DFT results

Ga3Mg3Pt2Zn (space group P-62m) by DFT-r2SCAN -> mass density 8.385 g/cm^3, mean nearest-neighbour (NN) spacing 2.680 angstrom, lattice parameter a 7.404 angstrom, unit-cell parameter c 3.077 angstrom, average distance from the Zn site to its 9 nearest neighbors 2.718 angstrom
C3NRu4Ti4 (space group I4mm) by DFT-r2SCAN -> mass density 7.858 g/cm^3, mean nearest-neighbour (NN) spacing 2.045 angstrom, lattice parameter a 4.216 angstrom, unit-cell parameter c 15.36 angstrom, first-shell ⟨d⟩ at the Ru site 2.014 angstrom
Nb2MoRh (space group Fm-3m) by DFT-r2SCAN -> mass density 9.812 g/cm^3, mean nearest-neighbour (NN) spacing 2.765 angstrom, lattice parameter a 6.386 angstrom, average distance from the Rh site to its 8 nearest neighbors 2.765 angstrom
TlPF6 (space group R-3) by DFT-r2SCAN -> mass density 5.040 g/cm^3, mean nearest-neighbour (NN) spacing 1.790 angstrom, unit-cell parameter c 7.424 angstrom, average distance from the P site to its 6 nearest neighbors 1.619 angstrom; vs experiment: TlPF6 (cubic, Fm-3m): density = 4.6 g/cm³
AsCaLaTe (space group R3m) by DFT-r2SCAN -> mass density 5.074 g/cm^3, mean nearest-neighbour (NN) spacing 3.077 angstrom, lattice parameter a 4.447 angstrom, unit-cell parameter c 21.87 angstrom, average distance from the Te site to its 6 nearest neighbors 3.267 angstrom
Cs2InTe2Tl (space group Pm), 2 + 2 superlattice by DFT-r2SCAN -> mass density 5.076 g/cm^3, mean nearest-neighbour (NN) spacing 3.344 angstrom, lattice parameter a 6.598 angstrom, b-axis lattice constant 4.911 angstrom, unit-cell parameter c 16.97 angstrom, angle β between the conventional lattice vectors a and c 90.06 °
Al2STe (space group R3m) by DFT-PBEsol -> mass density 4.273 g/cm^3, mean nearest-neighbour (NN) spacing 2.669 angstrom, lattice parameter a 3.759 angstrom, unit-cell parameter c 20.35 angstrom, average distance from the Al site to its 6 nearest neighbors 2.762 angstrom
cadmium indium telluride (space group I4/m) by DFT-HSE06 -> mass density 5.514 g/cm^3, mean nearest-neighbour (NN) spacing 2.842 angstrom, lattice parameter a 8.377 angstrom, unit-cell parameter c 7.316 angstrom, average distance from the Cd site to its 4 nearest neighbors 2.959 angstrom; vs experiment: CdIn2Te4 (tetragonal, I-4): density = 5.88 g/cm³
RuW7 (space group C2/m) by DFT-r2SCAN -> mass density 18.40 g/cm^3, mean nearest-neighbour (NN) spacing 2.703 angstrom, lattice parameter a 5.470 angstrom, b-axis lattice constant 8.895 angstrom, unit-cell parameter c 5.463 angstrom, angle β between the conventional lattice vectors a and c 109.5 °
AsRhSe (space group P213) by DFT-HSE06 -> mass density 8.175 g/cm^3, mean nearest-neighbour (NN) spacing 2.428 angstrom, lattice parameter a 5.931 angstrom, average bond length from As to its 4 closest atoms 2.442 angstrom; vs experiment: AsRhSe (pyrite type, Pa-3): density = 8.16 g/cm³ (298 K, X-ray density)
SiZr5 (space group Cmmm) by DFT-r2SCAN -> mass density 6.387 g/cm^3, mean nearest-neighbour (NN) spacing 3.013 angstrom, lattice parameter a 4.309 angstrom, b-axis lattice constant 13.35 angstrom, unit-cell parameter c 4.378 angstrom, average distance from the Zr site to its 14 nearest neighbors 3.275 angstrom
CaPt2TiZr (space group I-4m2) by DFT-r2SCAN -> mass density 8.735 g/cm^3, mean nearest-neighbour (NN) spacing 2.789 angstrom, lattice parameter a 4.511 angstrom, unit-cell parameter c 10.64 angstrom, average distance from the Zr site to its 4 nearest neighbors 2.629 angstrom
AlBiGaIn2P3 (space group Cm) by DFT-r2SCAN -> mass density 5.096 g/cm^3, mean nearest-neighbour (NN) spacing 2.487 angstrom, lattice parameter a 8.368 angstrom, b-axis lattice constant 8.263 angstrom, unit-cell parameter c 5.921 angstrom, angle β between the conventional lattice vectors a and c 90.08 °
CsF6Pb2Rb (space group Pm) by DFT-PBEsol -> mass density 5.180 g/cm^3, mean nearest-neighbour (NN) spacing 2.344 angstrom, lattice parameter a 4.684 angstrom, b-axis lattice constant 6.236 angstrom, angle β between the conventional lattice vectors a and c 93.23 °, average distance from the Pb site to its 3 nearest neighbors 2.223 angstrom
L12 NbRu3 (space group Pm-3m), +2% uniaxial strain along [001] by DFT-r2SCAN -> mass density 11.27 g/cm^3, mean nearest-neighbour (NN) spacing 2.718 angstrom, shortest center-to-vertex distance in the Ru coordination polyhedron 2.718 angstrom, longest Ru–X distance (X = first-shell neighbor) 2.756 angstrom, average transverse strain -0.702 %
LiMg3O4Tl (space group Cm) by DFT-r2SCAN -> mass density 5.094 g/cm^3, mean nearest-neighbour (NN) spacing 2.042 angstrom, lattice parameter a 11.32 angstrom, b-axis lattice constant 3.465 angstrom, unit-cell parameter c 7.960 angstrom, angle β between the conventional lattice vectors a and c 133.4 °
Mg4SSe3 (space group Amm2) by DFT-HSE06 -> mass density 2.991 g/cm^3, mean nearest-neighbour (NN) spacing 2.518 angstrom, lattice parameter a 4.159 angstrom, b-axis lattice constant 8.320 angstrom, unit-cell parameter c 11.75 angstrom, average bond length from Se to its 4 closest atoms 2.567 angstrom
Be3HgS2Te2 (space group Cm) by DFT-PBEsol -> mass density 5.495 g/cm^3, mean nearest-neighbour (NN) spacing 2.328 angstrom, lattice parameter a 31.92 angstrom, b-axis lattice constant 3.518 angstrom, unit-cell parameter c 5.913 angstrom, angle β between the conventional lattice vectors a and c 95.27 °
CHfNNb (space group R3m) by DFT-r2SCAN -> mass density 10.72 g/cm^3, mean nearest-neighbour (NN) spacing 2.242 angstrom, lattice parameter a 3.188 angstrom, unit-cell parameter c 15.70 angstrom, average distance from the Hf site to its 6 nearest neighbors 2.263 angstrom
HfMg2O4 (space group Imma) by DFT-r2SCAN -> mass density 5.901 g/cm^3, mean nearest-neighbour (NN) spacing 2.031 angstrom, lattice parameter a 6.042 angstrom, b-axis lattice constant 6.267 angstrom, unit-cell parameter c 8.654 angstrom, average distance from the Hf site to its 6 nearest neighbors 2.086 angstrom
AuCaP (space group P63/mmc) by DFT-PBEsol -> mass density 7.327 g/cm^3, mean nearest-neighbour (NN) spacing 2.672 angstrom, lattice parameter a 4.230 angstrom, unit-cell parameter c 7.839 angstrom, average distance from the P site to its 10 nearest neighbors 3.003 angstrom; vs experiment: a = 4.245, c = 7.87 Å (diffraction)
SrIn2H2 (space group P-3m1) by DFT-PBEsol -> mass density 5.657 g/cm^3, mean nearest-neighbour (NN) spacing 2.065 angstrom, lattice parameter a 4.775 angstrom, unit-cell parameter c 4.747 angstrom, first-shell ⟨d⟩ at the In site 1.889 angstrom
CaLu2NSb (space group P4/mmm) by DFT-r2SCAN -> mass density 8.364 g/cm^3, mean nearest-neighbour (NN) spacing 2.527 angstrom, lattice parameter a 4.614 angstrom, unit-cell parameter c 4.903 angstrom, average distance from the Lu site to its 2 nearest neighbors 2.307 angstrom
Li2S3Si (space group Imm2) by DFT-r2SCAN -> mass density 1.993 g/cm^3, mean nearest-neighbour (NN) spacing 2.197 angstrom, lattice parameter a 3.588 angstrom, b-axis lattice constant 11.37 angstrom, unit-cell parameter c 5.645 angstrom, average distance from the Si site to its 4 nearest neighbors 2.161 angstrom; vs experiment: Li2S3Si (equilibrium orthorhombic, Cmc21): density = 1.97 g/cm³ (calculated from lattice parameters)
AgAl2CuSe2Te2 (space group P1) by DFT-HSE06 -> mass density 5.070 g/cm^3, mean nearest-neighbour (NN) spacing 2.503 angstrom, lattice parameter a 6.007 angstrom, b-axis lattice constant 6.014 angstrom, unit-cell parameter c 7.100 angstrom, average bond length from Cu to its 4 closest atoms 2.555 angstrom
Sc4PdAg (space group Cmmm) by DFT-r2SCAN -> mass density 5.129 g/cm^3, mean nearest-neighbour (NN) spacing 2.882 angstrom, lattice parameter a 4.655 angstrom, b-axis lattice constant 11.72 angstrom, unit-cell parameter c 4.677 angstrom, average distance from the Sc site to its 12 nearest neighbors 3.192 angstrom
AgF6Pb (space group P-1) by DFT-PBEsol -> mass density 5.207 g/cm^3, mean nearest-neighbour (NN) spacing 2.066 angstrom, unit-cell parameter c 5.830 angstrom, average distance from the Pb site to its 6 nearest neighbors 2.103 angstrom
Al2In2NP2As (space group Pm) by DFT-r2SCAN -> mass density 4.386 g/cm^3, mean nearest-neighbour (NN) spacing 2.211 angstrom, lattice parameter a 6.265 angstrom, b-axis lattice constant 3.906 angstrom, unit-cell parameter c 6.722 angstrom, angle β between the conventional lattice vectors a and c 90.83 °
N6Si3Y2 (space group C2/m) by DFT-r2SCAN -> mass density 4.186 g/cm^3, mean nearest-neighbour (NN) spacing 1.835 angstrom, lattice parameter a 13.98 angstrom, b-axis lattice constant 3.116 angstrom, unit-cell parameter c 6.363 angstrom, angle β between the conventional lattice vectors a and c 97.87 °
Hg2Cd4TeSSe4 (space group Cm) by DFT-r2SCAN -> mass density 6.231 g/cm^3, mean nearest-neighbour (NN) spacing 2.633 angstrom, lattice parameter a 22.64 angstrom, b-axis lattice constant 4.374 angstrom, unit-cell parameter c 7.569 angstrom, angle β between the conventional lattice vectors a and c 109.4 °
BClN2Sr2 (space group R-3m) by DFT-r2SCAN -> mass density 3.327 g/cm^3, mean nearest-neighbour (NN) spacing 2.035 angstrom, lattice parameter a 4.092 angstrom, unit-cell parameter c 25.76 angstrom, average distance from the Cl site to its 6 nearest neighbors 3.167 angstrom; vs experiment: BClN2Sr2 (orthorhombic): density = 3.48 g/cm³ (X-ray density)
GaO8PV2 (space group C2/m) by DFT-r2SCAN -> mass density 4.202 g/cm^3, mean nearest-neighbour (NN) spacing 1.711 angstrom, lattice parameter a 8.294 angstrom, b-axis lattice constant 5.465 angstrom, unit-cell parameter c 5.766 angstrom, angle β between the conventional lattice vectors a and c 91.50 °